| formula | symmetry | case | functional | average volume per atom [Å^3/atom] | expt. |
|---|---|---|---|---|---|
| Ruddlesden–Popper Sr3Ti2O7 | I4/mmm | -1.6% uniaxial strain along [110] | rigid-ion Morse (force field) | 13.0 | unstrained Sr3Ti2O7 (I4/mmm): volume = 12.92 Å³/atom (diffraction) |
| tetragonal AlIn$_2$N$_4$Sc | P4mm | - | DFT-PBE | 11.7 | - |